Computed values

PtGe₃Se₃Te (P4/mmm) was studied in BLYP (remark: doubtful), where its DOS within ~0.2 eV of EF equals 0.225 states/eV per atom.
Within GGA-PBE, silver aluminium telluride (AgAlTe₂) (P-3m1) (+1.5% (0001) biaxial strain) is found to have a lattice constant a of 4.131 Å, a c-axis length of 6.975 Å, a ρ_calc of 6.283 g/cm^3, a ⟨dNN⟩ of 2.912 Å, a smallest first-neighbour distance of aluminum of 2.867 Å and a longest center-to-vertex distance in the Al coordination polyhedron of 2.867 Å.
zinc-blende ZnS was studied in HSE06@PBE, where its computed energy gap equals 3.13 eV. In the lab, it shows a band gap of 3.85 eV (zincblende, 19 K, measured value quoted from literature).
Within MACE-MPA-0 (machine-learned potential), WHfS₈ (P422) is found to have a bulk modulus K of 52 GPa.
ordered In₀.₅Ga₀.₅Sb (P3m1) was studied in GGA-PBEsol (remark: without LO-TO splitting), where its highest optical phonon frequency at Γ equals 205 cm-1.
PdPtTi₂Si₄ (Pm) (-1.2% (100) biaxial strain) was studied in rVV10, where its DOS within ~0.2 eV of EF equals 0.492 states/eV per atom, its strain-induced change in total energy equals 1.373 meV per atom and its ⟨σ∥⟩ (tension positive) equals -0.818 GPa.
Cr₃Ge (Cmmm) was studied in r²SCAN (remark: doubtful: it includes the strain energy of another functional's geometry), where its enthalpy of formation equals 0.43 eV/atom.
Within GW (G0W0@PBE), silver(I) iodide (AgI) (Fm-3m) is found to have a computed energy gap of 1.31 eV. Measurements on AgI (cubic) find a band gap of 2.8 eV.
Within SevenNet-0 (machine-learned potential), Zr₃O (R32) (ε_[11-20] = -3%, uniaxial) is found to have a strain-induced change in total energy of 3.647 meV per atom and a uniaxial stress (tension positive) of -2.321 GPa.
Within MACE-MPA-0 (machine-learned potential), Mn₄AgO₈ (R-3m) is found to have a volume per atom of 13.6 Å³/atom.
hcp iridium (at 15 GPa) was studied in MEAM (force field), where its volume per atom equals 13.7 Å³/atom. Experiment gives Ir (Fm-3m) at ambient pressure a volume of 14.15 Å³/atom (diffraction).
Within MACE-MPA-0 (machine-learned potential), Zn₅MgS₆ (Cm) (at 4 GPa) is found to have a volume per atom of 19.7 Å³/atom.
GaBN₂ (R3m) was studied in GGA-PBEsol, where its bulk modulus K equals 246 GPa.
FeMn₃La₄Si₄ (I-42m) was studied in MS2 (remark: doubtful), where its magnetic moment equals 0.47 μ_B/atom.
ZrZnP (P-62m) (-1.2% uniaxial strain along [0001]) was studied in GGA-PBE, where its mean transverse strain ε_trans equals 0.433 %.
Within GW (G0W0@PBE), MgCdZnO3 (P3m1) is found to have a computed energy gap of 1.20 eV.